First-principles data

Q: What does DFT (r2SCAN) give for Y<sub>2</sub>W<sub>3</sub>Si<sub>4</sub> (space group P2<sub>1</sub>/c) (remark: metallic, and in good metals electrons carry most of the heat)?
A: The Pugh's ductility index (B/G) is 1.61, the longitudinal speed of sound is 5.88 km/s, the sound velocity v<sub>T</sub> (shear mode) is 3.43 km/s, the Debye velocity is 3.80 km/s, the θ<sub>D</sub> is 443 K and the κ<sub>ph</sub>,min is 1.1 W/(m K).

Q: What does r2SCAN+rVV10 give for HoTmAg<sub>2</sub>Te<sub>4</sub> (space group Cmm2)?
A: The formation energy per atom is -1.06 eV per atom.

Q: What does r2SCAN shifted to the HSE06 gap give for BaCu<sub>3</sub>O<sub>4</sub> (space group Cmmm)?
A: The static index of refraction (electronic only) is 2.22, the ion-clamped dielectric constant is 4.93, the optical constant n at 589 nm is 2.39, the long-wavelength Δn is 0.650, the refractive-index anisotropy at 589 nm is 0.874 and the Abbe number is 8.1.

Q: What does DFT (r2SCAN) give for Y5Rh6In (space group Immm)?
A: The nearest-neighbour Y–Rh distance is 2.83 Å and the nearest-neighbour Rh–In distance is 2.91 Å.

Q: What does DFT (r2SCAN) give for Hf6Fe5Ni (space group Immm)?
A: The average volume per atom is 15.6 A^3/atom.

Task: estimate the DFT (r2SCAN) result for Sc<sub>2</sub>MgZr<sub>5</sub> (space group Amm2).
Answer: mean Bader charge on scandium atoms 1.12 e, mean Bader charge on magnesium atoms 1.31 e and mean Bader charge on zirconium atoms -0.71 e

Task: estimate the DFT (r2SCAN) result for Pd<sub>2</sub>AgS (space group P2<sub>1</sub>/c).
Answer: Pd-4d N(E<sub>F</sub>) per eV per Pd atom 0.49, Ag-4d N(E<sub>F</sub>) per eV per Ag atom 0.074 and S-3p N(E<sub>F</sub>) per eV per S atom 0.61

Task: estimate the DFT (r2SCAN) result for Sc<sub>3</sub>ZrSn<sub>2</sub>N<sub>2</sub> (space group P3m1).
Answer: reflection dip wavelength λ<sub>dip</sub> 700 nm and reflectivity at the dip 48 %

Q: What does DFT (r2SCAN) give for CoSi (space group C2/m)?
A: The elastic shear modulus is 121 GPa, the tensile modulus is 309 GPa, the negative ratio of transverse to axial strain is 0.28, the mass per unit volume is 6.82 g/cm^3, the B is 229 GPa and the elastic anisotropy index Aᵁ is 0.32.
As measured, CoSi (B20, P213) has a density of 6.5 g/cm³. As measured, CoSi (P213) has a bulk modulus of 207 GPa.

Q: What does DFT (r2SCAN) give for MnFe<sub>5</sub> (space group Cm)?
A: The density of electronic states at ε<sub>F</sub> is 0.67 per eV per atom.

Q: What does DFT (r2SCAN) give for PmScNpO<sub>6</sub> (space group P-31c)?
A: The nearest-neighbour Np–O distance is 2.06 Å, the nearest-neighbour Sc–O distance is 2.11 Å and the nearest-neighbour Pm–O distance is 2.40 Å.

Task: estimate the r2SCAN+rVV10 result for C<sub>2</sub>H<sub>5</sub>N<sub>5</sub> (space group P2<sub>1</sub>/c).
Answer: m<sub>h</sub>* (∥ b) 3.6 m₀, m<sub>h</sub> at 3° to [100] 14 m₀ and hole effective mass at 3 degrees from the direction perpendicular to the ab plane 24 m₀

Q: What does DFT (r2SCAN) give for SrPdZn3 (space group Cmcm)?
A: The small-sphere absorption in water over the 400–700 nm range is 25 μm²/μm³ and the small-sphere absorption in water over the 700–1350 nm range is 3.4 μm²/μm³.

Task: estimate the DFT (r2SCAN) result for CsMgPdF<sub>6</sub> (space group Imma).
Answer: m<sub>h</sub>* (∥ b) 1.1 m₀, c-axis hole effective mass 17 m₀ and hole effective mass along a 41 m₀

Task: estimate the DFT (r2SCAN) result for Y4ScRu5 (space group P4/mmm).
Answer: reflection dip wavelength λ<sub>dip</sub> 430 nm and reflectivity at the dip 35 %

Q: What does DFT (r2SCAN) give for Zn5Al4 (space group I4/mmm)?
A: The nearest-neighbour Zn–Al distance is 2.73 Å and the d<sub>NN</sub>(Zn–Zn) is 2.75 Å.

Q: What does DFT (r2SCAN) give for Ca<sub>2</sub>Mg<sub>3</sub>Ga (space group R-3m)?
A: The average volume per atom is 25.7 A^3/atom.

Task: estimate the hybrid DFT (HSE06) result for Fr<sub>2</sub>RbScCl<sub>6</sub> (space group Fm-3m).
Answer: theoretical min. direct gap 5.74 eV, theoretical band gap including spin-orbit coupling 5.72 eV and theoretical minimum vertical band gap in the presence of SOC 5.75 eV

Q: What does r2SCAN+U give for Bi2BrCeO4 (space group P4/mmm)?
A: The net magnetization is 0.00 μB per atom.

Q: What does DFT (r2SCAN) give for scheelite-type SrCrO<sub>4</sub>?
A: The C16 is -17.1 GPa.

Task: estimate the DFT (r2SCAN) result for LaPdSn<sub>4</sub> (space group Cmcm).
Answer: mean Bader charge on lanthanum atoms 1.42 e, mean Bader charge on palladium atoms -0.83 e and mean Bader charge on tin atoms -0.15 e

Q: What does DFT (r2SCAN) give for FeNi<sub>6</sub>Zn<sub>2</sub> (space group P-62m)?
A: The Fe 3d PDOS per atom integrated over occupied states is 6.6, the barycentre of the filled part of the Fe 3d band referenced to the Fermi energy is -3.38 eV, the Ni 3d PDOS per atom integrated over occupied states is 8.9, the barycentre of the filled part of the Ni 3d band referenced to the Fermi energy is -1.90 eV, the Zn 3d PDOS per atom integrated over occupied states is 10 and the barycentre of the filled part of the Zn 3d band referenced to the Fermi energy is -7.49 eV.

Q: What does r2SCAN+rVV10 give for CsRb<sub>2</sub>LaI<sub>6</sub> (space group R3)?
A: The modulus of the lanthanum nuclear quadrupole coupling e²Qq/h is 3.88 MHz and the highest pure quadrupole resonance frequency of lanthanum is 0.831 MHz.

Task: estimate the hybrid DFT (HSE06) result for MnP<sub>3</sub>O<sub>9</sub> (space group P2<sub>1</sub>2<sub>1</sub>2<sub>1</sub>).
Answer: magnitude of the largest Mn magnetic moment within atomic spheres 3.34 μB

Task: estimate the DFT (r2SCAN) result for Pd<sub>8</sub>In<sub>2</sub>Bi (space group P4/mmm).
Answer: Re ε<sub>r</sub> at 633 nm wavelength -11 and Im(ε) at 633 nm 23

Task: estimate the r2SCAN+rVV10 result for Ag<sub>3</sub>PuCl<sub>8</sub> (space group C2/m).
Answer: Ag 4d PDOS per atom integrated over occupied states 9.8, barycentre of the filled part of the Ag 4d band referenced to the Fermi energy -2.46 eV, Pu 6d PDOS per atom integrated over occupied states 2.2, Pu 5f PDOS per atom integrated over occupied states 4.9, barycentre of the filled part of the Pu 5f band referenced to the Fermi energy -1.84 eV and Cl 3p PDOS per atom integrated over occupied states 5.4

Q: What does DFT (r2SCAN) give for SrCaSiO<sub>4</sub> (space group P2<sub>1</sub>/m)?
A: The elastic shear modulus is 32.9 GPa, the tensile modulus is 86.2 GPa, the negative ratio of transverse to axial strain is 0.31, the mass per unit volume is 3.74 g/cm^3, the B is 70.6 GPa and the elastic anisotropy index Aᵁ is 2.4.
In the lab, SrCaSiO4 (α'L, Pna21) shows a density of 3.946 g/cm³ (X-ray density).

Q: What does DFT (r2SCAN) give for Mg<sub>2</sub>Pd<sub>3</sub> (space group C2/m)?
A: The elastic shear modulus is 44.4 GPa, the tensile modulus is 118 GPa, the negative ratio of transverse to axial strain is 0.33, the mass per unit volume is 7.92 g/cm^3, the B is 119 GPa and the elastic anisotropy index Aᵁ is 2.0.

Task: estimate the DFT (r2SCAN) result for HfZr<sub>2</sub>CoCu<sub>2</sub>Al<sub>3</sub> (space group Amm2).
Answer: bulk elastic modulus 141 GPa

Q: What does DFT (r2SCAN) give for ScNb<sub>3</sub>Ru<sub>4</sub> (space group Pmmm)?
A: The density of electronic states at ε<sub>F</sub> is 0.84 per eV per atom.

Task: estimate the DFT (r2SCAN) result for Th<sub>2</sub>Au (space group I4/mcm).
Answer: interband part of Im ε(ω) at a photon energy of 3 eV 7.9 and interband part of Im ε(ω) at a photon energy of 5 eV 6.6

Task: estimate the r2SCAN+rVV10 result for CuVO<sub>4</sub> (space group Imma).
Answer: Cu 3d PDOS per atom integrated over occupied states 9.0, barycentre of the filled part of the Cu 3d band referenced to the valence band edge E<sub>v</sub> -3.00 eV, V 3d PDOS per atom integrated over occupied states 2.9, barycentre of the filled part of the V 3d band referenced to the valence band edge E<sub>v</sub> -3.79 eV, O 2p PDOS per atom integrated over occupied states 4.8 and barycentre of the filled part of the O 2p band referenced to the valence band edge E<sub>v</sub> -3.19 eV